Computed values

zirconium titanium molybdenum nitride ZrTi2MoN4 [P4/mmm]; DFT-PBEsol; calculated density: 6.926 g cm⁻³; average nearest-neighbour interatomic distance: 2.108 angstrom; cell length a: 3.064 angstrom; cell parameter along the c axis: 8.656 angstrom; mean Zr-site bond distance (CN = 6): 2.177 angstrom
MgSiSb2 [R-3m]; DFT-PBEsol; calculated density: 5.224 g cm⁻³; average nearest-neighbour interatomic distance: 2.821 angstrom; cell length a: 3.854 angstrom; cell parameter along the c axis: 21.94 angstrom; mean Sb-site bond distance (CN = 6): 2.884 angstrom
calcium tin zirconium selenide CaSnZr2Se6 [P4/mmm]; DFT-PBE; calculated density: 4.757 g cm⁻³; average nearest-neighbour interatomic distance: 2.825 angstrom; cell length a: 5.219 angstrom; cell parameter along the c axis: 10.44 angstrom; mean Se-site bond distance (CN = 2): 2.610 angstrom
Sr2MoNbO6 [P4/mmm]; DFT (LDA); calculated density: 6.179 g cm⁻³; average nearest-neighbour interatomic distance: 2.126 angstrom; cell length a: 3.951 angstrom; cell parameter along the c axis: 7.919 angstrom; mean Nb-site bond distance (CN = 6): 1.971 angstrom
CGeSnV [P-4m2]; DFT-PBE; calculated density: 5.689 g cm⁻³; average nearest-neighbour interatomic distance: 2.242 angstrom; cell length a: 3.333 angstrom; cell parameter along the c axis: 13.36 angstrom; mean V-site bond distance (CN = 2): 1.955 angstrom
zero-dimensional perovskite Cs4PbBr6 [R-3c]; DFT-PBE; calculated density: 4.047 g cm⁻³; average nearest-neighbour interatomic distance: 3.308 angstrom; cell length a: 14.05 angstrom; cell parameter along the c axis: 17.54 angstrom; average distance from the Br site to its first coordination shell: 3.069 angstrom; vs experimental value: a = 13.73, c = 17.32 Å (trigonal, hexagonal setting, powder X-ray diffraction)
intermetallic Ba4Bi3 [I-43d]; DFT (LDA); calculated density: 6.938 g cm⁻³; average nearest-neighbour interatomic distance: 3.497 angstrom; cell length a: 10.40 angstrom; mean Ba-site bond distance (CN = 9): 3.727 angstrom; vs experimental value: a = 10.55 Å (single crystal, single-crystal X-ray diffraction)
Hf3W2N5 [R-3m]; DFT-PBEsol; calculated density: 15.05 g cm⁻³; average nearest-neighbour interatomic distance: 2.201 angstrom; cell length a: 3.144 angstrom; cell parameter along the c axis: 37.63 angstrom; mean W-site bond distance (CN = 6): 2.189 angstrom
monoclinic zirconia [P21/c]; DFT-PBEsol; calculated density: 5.866 g cm⁻³; average nearest-neighbour interatomic distance: 2.083 angstrom; cell length a: 5.128 angstrom; lattice parameter b: 5.212 angstrom; cell parameter along the c axis: 5.295 angstrom; lattice angle β of the conventional cell: 99.61 degrees; vs experimental value: density = 5.7 g/cm³ (monoclinic, given as specific gravity), a = 5.147, b = 5.204, c = 5.313 Å (X-ray powder diffraction, on the paper's own axes)
rubidium gold gallium bromide Rb2AuGaBr6 [Fm-3m]; DFT-PBEsol; calculated density: 5.067 g cm⁻³; average nearest-neighbour interatomic distance: 2.838 angstrom; cell length a: 10.63 angstrom; average distance from the Br site to its first coordination shell: 2.590 angstrom
ordered Ba0.5Sr0.5ZrO3 [Pmm2]; DFT-PBEsol; calculated density: 5.789 g cm⁻³; cell length a: 4.160 angstrom; lattice parameter b: 8.314 angstrom; cell parameter along the c axis: 4.174 angstrom; mean Zr-site bond distance (CN = 6): 2.084 angstrom
gallium(II) sulfide [Fm-3m]; PBE+D3(BJ); calculated density: 4.805 g cm⁻³; average nearest-neighbour interatomic distance: 2.601 angstrom; cell length a: 5.201 angstrom; minimum pair distance r_min around Ga sites: 2.601 angstrom; vs experimental value: GaS (hexagonal (lamellar), P63/mmc): density = 3.86 g/cm³
ordered Hf0.5Zr0.5O2 [P21/c]; DFT-PBE; calculated density: 7.144 g cm⁻³; average nearest-neighbour interatomic distance: 2.106 angstrom; cell length a: 5.868 angstrom; lattice parameter b: 4.887 angstrom; cell parameter along the c axis: 5.867 angstrom; lattice angle β of the conventional cell: 112.8 degrees
MoCrN [P4/nmm]; DFT-PBE; calculated density: 8.363 g cm⁻³; average nearest-neighbour interatomic distance: 2.028 angstrom; cell length a: 2.972 angstrom; cell parameter along the c axis: 7.283 angstrom; mean Mo-site bond distance (CN = 5): 2.152 angstrom
ordered Ge0.5Sn2.5N4 [I-4]; DFT (LDA); calculated density: 6.717 g cm⁻³; average nearest-neighbour interatomic distance: 1.962 angstrom; cell length a: 7.327 angstrom; cell parameter along the c axis: 7.167 angstrom; mean Sn-site bond distance (CN = 4): 2.036 angstrom
ruthenium niobium nitride Ru2NbN2 [R3m]; DFT-PBE (remark: doubtful: the cell's symmetry or starting geometry may have kept it from a lower structure); calculated density: 8.967 g cm⁻³; average nearest-neighbour interatomic distance: 2.056 angstrom; cell length a: 3.239 angstrom; cell parameter along the c axis: 19.76 angstrom; average distance from the Ru site to its first coordination shell: 2.204 angstrom